First-principles data

HgS (P3121), under 4 GPa by DFT-LDA → volume per atom 19.1 Å^3/atom; vs experimental value: HgS (P3221) at ambient pressure: volume 23.55 Å³/atom (diffraction)
In3Mg (P4/mmm), input structure: Cmmm, No. 65 by DFT (PBE) → volume per atom 25.7 Å^3/atom
TaP (P-6m2), +2.4% (0001) biaxial strain by DFT-LDA → volume per atom 15.6 Å^3/atom
HfTi5N6 (P2/m) by PET-OMat-S (machine-learned potential) → volume per atom 10.0 Å^3/atom
CoPtGeSi (Pmn21) by SevenNet-0 (machine-learned potential) → volume per atom 14.2 Å^3/atom
1T-PtSe2 (P-3m1) by PBE+D3(BJ) → volume per atom 19.8 Å^3/atom; vs experimental value: volume 20.18 Å³/atom (diffraction)
ordered In0.5Ga0.5Se (R3m), -0.8% (0001) biaxial strain by DFT-LDA → volume per atom 25.5 Å^3/atom
HfNbCN (P4/mmm) by MS2 → volume per atom 11.5 Å^3/atom
In2GaAlO6 (P-6m2), -1% biaxial strain in the (0001) plane by DFT (PBEsol) → volume per atom 11.3 Å^3/atom
InSbSe3 (R3m), under 8 GPa by DFT-LDA → volume per atom 21.6 Å^3/atom
ZnTlY3P4 (P-43m), under uniaxial strain of +1.6% in the [111] direction by SevenNet-0 (machine-learned potential) → volume per atom 30.2 Å^3/atom
alpha-Sn by r2SCAN meta-GGA → volume per atom 35.4 Å^3/atom; vs experimental value: volume 34.19 Å³/atom (diffraction)
ordered Ga0.5Al0.5P (Pmn21), -1.5% (001) biaxial strain by PET-OMAD-S+D3(BJ) (machine-learned potential) → volume per atom 19.5 Å^3/atom
pyrite-type IrO2 by r2SCAN meta-GGA → volume per atom 9.7 Å^3/atom; vs experimental value: IrO2 (P42/mnm): volume 10.68 Å³/atom (diffraction)
ordered Hf0.5Zr0.5S0.75Se1.25 (P3m1) by MACE-MPA-0+D3(BJ) (machine-learned potential) → volume per atom 23.3 Å^3/atom
Li2NbSe2 (P-4m2) by r2SCAN meta-GGA → volume per atom 20.5 Å^3/atom